Zr3GeO8 in Pmmm, +1% uniaxial strain along [010]
functional: r2SCAN meta-GGA
unit cell dimension a: 3.161 angstrom
b-axis length: 6.781 angstrom
unit-cell parameter c: 6.812 angstrom
density: 5.393 g/cm³
mean NN distance: 2.031 angstrom
shortest Zr nearest-neighbour distance: 2.060 angstrom

WNbS4 in P-6m2, +0.5% biaxial strain in the (0001) plane
functional: PBE+D3(BJ)
unit cell dimension a: 3.241 angstrom
unit-cell parameter c: 11.98 angstrom
density: 6.173 g/cm³
mean NN distance: 2.438 angstrom
shortest Nb nearest-neighbour distance: 2.452 angstrom
first-shell Nb bond distance (max.): 2.452 angstrom

BiP3Se2Te4 in No. 44, under 2 GPa pressure
functional: r2SCAN meta-GGA
unit cell dimension a: 3.996 angstrom
b-axis length: 5.853 angstrom
unit-cell parameter c: 21.10 angstrom
density: 6.531 g/cm³
mean NN distance: 2.781 angstrom
shortest Se nearest-neighbour distance: 2.824 angstrom

platinum palladium antimonide Pt3Pd3Sb2 in No. 119
functional: DFT (PBEsol)
unit cell dimension a: 3.958 angstrom
unit-cell parameter c: 16.49 angstrom
density: 14.76 g/cm³
mean NN distance: 2.767 angstrom

cobalt bismuth tin oxide CoBi2SnO6 in No. 146
functional: DFT (PBEsol)
unit cell dimension a: 5.695 angstrom
unit-cell parameter c: 13.96 angstrom
density: 8.787 g/cm³
mean NN distance: 2.099 angstrom

ordered Ta0.5Nb0.5O2 in No. 65
functional: DFT (PBE)
unit cell dimension a: 7.033 angstrom
b-axis length: 7.037 angstrom
unit-cell parameter c: 2.910 angstrom
density: 7.790 g/cm³
mean NN distance: 2.031 angstrom

chromium manganese gallium nitride CrMn2GaN in No. 25
functional: DFT-LDA
unit cell dimension a: 3.696 angstrom
b-axis length: 3.715 angstrom
unit-cell parameter c: 7.435 angstrom
density: 7.990 g/cm³
mean NN distance: 2.003 angstrom

Ag2InSn intermetallic in No. 156, -2% equibiaxial strain in (0001)
functional: DFT (PBEsol)
unit cell dimension a: 3.194 angstrom
unit-cell parameter c: 18.52 angstrom
density: 9.117 g/cm³
mean NN distance: 2.906 angstrom
shortest Sn nearest-neighbour distance: 2.940 angstrom
first-shell Sn bond distance (max.): 3.194 angstrom

HgBa2Ca2Zn3O8 in No. 123
functional: DFT (PBEsol)
unit cell dimension a: 3.953 angstrom
unit-cell parameter c: 15.32 angstrom
density: 6.100 g/cm³
mean NN distance: 2.137 angstrom
shortest Hg nearest-neighbour distance: 2.001 angstrom
first-shell Hg bond distance (max.): 2.001 angstrom

Mg6AlSn intermetallic in No. 187, +0.75% equibiaxial strain in (11-20)
functional: DFT (PBE)
unit cell dimension a: 6.293 angstrom
unit-cell parameter c: 5.194 angstrom
density: 2.735 g/cm³
mean NN distance: 3.092 angstrom
shortest Mg nearest-neighbour distance: 3.062 angstrom
first-shell Mg bond distance (max.): 3.210 angstrom

ordered Hf0.75Zr0.25O2 in No. 25, ε_[010] = +3%, uniaxial
functional: DFT (PBE)
unit cell dimension a: 3.534 angstrom
b-axis length: 7.409 angstrom
unit-cell parameter c: 5.236 angstrom
density: 9.141 g/cm³
mean NN distance: 2.065 angstrom
shortest O nearest-neighbour distance: 2.048 angstrom

wurtzite gallium mononitride in No. 186, ε_[0001] = -2%, uniaxial
functional: DFT (PBEsol)
unit cell dimension a: 3.195 angstrom
unit-cell parameter c: 5.080 angstrom
density: 6.194 g/cm³
mean NN distance: 1.935 angstrom
shortest Ga nearest-neighbour distance: 1.935 angstrom
first-shell Ga bond distance (max.): 1.941 angstrom
experiment: unstrained GaN (P63mc): a = 3.18, c = 5.16 Å, density 6.1 g/cm³ (298 K)

cesium thallium nickel fluoride Cs2TlNiF6 in No. 225, under 15 GPa pressure
functional: DFT-LDA
unit cell dimension a: 8.259 angstrom
density: 7.580 g/cm³
mean NN distance: 2.113 angstrom
shortest Ni nearest-neighbour distance: 1.857 angstrom
first-shell Ni bond distance (max.): 1.857 angstrom
ΔV/V0: -14.65 %

barium strontium zirconium oxide BaSrZr2O6 in No. 38, +1.5% equibiaxial strain in (001)
functional: DFT (PBEsol)
unit cell dimension a: 8.442 angstrom
b-axis length: 5.972 angstrom
unit-cell parameter c: 5.832 angstrom
density: 5.686 g/cm³
mean NN distance: 2.227 angstrom
shortest Zr nearest-neighbour distance: 2.071 angstrom

strontium hafnium titanium oxide Sr2HfTiO6 in No. 38
functional: DFT-LDA
unit cell dimension a: 7.858 angstrom
b-axis length: 5.644 angstrom
unit-cell parameter c: 5.681 angstrom
density: 6.559 g/cm³
mean NN distance: 2.059 angstrom

ordered MoS0.75Te1.25 in No. 6, -1.5% equibiaxial strain in (001)
functional: PBE+D3(BJ)
unit cell dimension a: 5.683 angstrom
b-axis length: 3.303 angstrom
unit-cell parameter c: 13.62 angstrom
density: 7.266 g/cm³
mean NN distance: 2.519 angstrom
shortest Mo nearest-neighbour distance: 2.378 angstrom

indium gallium aluminum nitride In3GaAl2N6 in No. 156, ε_[1-100] = -0.75%, uniaxial
functional: DFT (PBEsol)
unit cell dimension a: 3.309 angstrom
unit-cell parameter c: 32.80 angstrom
density: 5.867 g/cm³
mean NN distance: 1.976 angstrom
shortest Ga nearest-neighbour distance: 1.923 angstrom
first-shell Ga bond distance (max.): 2.009 angstrom

B2 YRh in Pm-3m
functional: DFT (PBEsol)
unit cell dimension a: 3.382 angstrom
density: 8.231 g/cm³
mean NN distance: 2.929 angstrom
experiment: a = 3.41 Å (CsCl type, 298 K)

scandium indium gallium nitride ScIn2GaN4 in No. 156, under 5 GPa pressure
functional: DFT (PBE)
unit cell dimension a: 3.436 angstrom
unit-cell parameter c: 11.07 angstrom
density: 5.871 g/cm³
mean NN distance: 2.053 angstrom
shortest Ga nearest-neighbour distance: 1.935 angstrom
first-shell Ga bond distance (max.): 2.058 angstrom

sodium nickel oxide Na2NiO2 in No. 164
functional: DFT (PBEsol)
unit cell dimension a: 3.068 angstrom
unit-cell parameter c: 8.327 angstrom
density: 3.344 g/cm³
mean NN distance: 2.117 angstrom
minimum Ni–neighbor distance d_min: 2.027 angstrom

hafnium niobium selenide Hf3NbSe8 in No. 221, under 4.5 GPa pressure
functional: r2SCAN meta-GGA
unit cell dimension a: 6.399 angstrom
density: 7.987 g/cm³
mean NN distance: 2.756 angstrom
mean distance d_avg of the 4 nearest atoms from the Se site: 2.771 angstrom

cohenite (triiron carbide), ε_[001] = -1%, uniaxial
functional: DFT (PBE)
unit cell dimension a: 5.067 angstrom
b-axis length: 6.767 angstrom
unit-cell parameter c: 4.457 angstrom
density: 7.804 g/cm³
mean NN distance: 1.982 angstrom
shortest C nearest-neighbour distance: 1.966 angstrom
experiment: Fe3C (Pnma): a = 5.084, b = 6.743, c = 4.514 Å (140 K, diffraction, on the paper's own axes); unstrained Fe3C (cementite, Pnma): density 7.66 g/cm³ (specific gravity, phase in cast iron)

yttrium niobium selenide YNbSe4 in No. 115
functional: DFT (PBEsol)
unit cell dimension a: 4.563 angstrom
unit-cell parameter c: 6.804 angstrom
density: 5.833 g/cm³
mean NN distance: 2.684 angstrom

BaMnGe2O7 in No. 63
functional: PBE+U
unit cell dimension a: 5.515 angstrom
b-axis length: 16.23 angstrom
unit-cell parameter c: 7.375 angstrom

FeNi2Cd3 intermetallic in No. 227
functional: DFT (PBE)
unit cell dimension a: 11.52 angstrom

HfNb2WN4 in Pmm2, +0.5% biaxial strain in the (001) plane
functional: DFT (PBEsol)
unit cell dimension a: 2.972 angstrom
b-axis length: 5.588 angstrom
unit-cell parameter c: 5.091 angstrom
density: 11.87 g/cm³
mean NN distance: 2.174 angstrom
shortest Nb nearest-neighbour distance: 2.183 angstrom

Ga4Al3SbAs6 in No. 160, under 1.5 GPa pressure
functional: DFT (PBEsol)
unit cell dimension a: 4.029 angstrom
unit-cell parameter c: 69.10 angstrom
density: 4.775 g/cm³
mean NN distance: 2.449 angstrom
mean distance d_avg of the 4 nearest atoms from the Sb site: 2.566 angstrom

europium cobalt carbide EuCo4C4 in No. 137
functional: PBE+U
unit cell dimension a: 4.878 angstrom
unit-cell parameter c: 7.140 angstrom

Ge4SSe2Te in No. 6
functional: rev-vdW-DF2
unit cell dimension a: 4.469 angstrom
b-axis length: 3.914 angstrom
unit-cell parameter c: 11.04 angstrom
density: 5.232 g/cm³
mean NN distance: 2.559 angstrom
interaxial angle β in the conventional cell: 90.34 deg

titanium tungsten niobium silicide TiW2NbSi4 in No. 25, ε_[010] = +1%, uniaxial
functional: r2SCAN meta-GGA
unit cell dimension a: 3.105 angstrom
b-axis length: 8.025 angstrom
unit-cell parameter c: 4.802 angstrom
density: 8.616 g/cm³
mean NN distance: 2.600 angstrom
shortest W nearest-neighbour distance: 2.570 angstrom

VAsBr in Cmmm, at 4 GPa
functional: DFT (PBEsol)
unit cell dimension a: 8.481 angstrom
b-axis length: 8.759 angstrom
unit-cell parameter c: 3.175 angstrom
density: 5.795 g/cm³
mean NN distance: 2.413 angstrom
shortest Br nearest-neighbour distance: 2.435 angstrom

K10N3I in No. 187, ε_[0001] = +1.2%, uniaxial
functional: DFT (PBEsol)
unit cell dimension a: 10.36 angstrom
unit-cell parameter c: 5.499 angstrom
density: 1.819 g/cm³
mean NN distance: 2.898 angstrom
shortest I nearest-neighbour distance: 3.988 angstrom
first-shell I bond distance (max.): 3.988 angstrom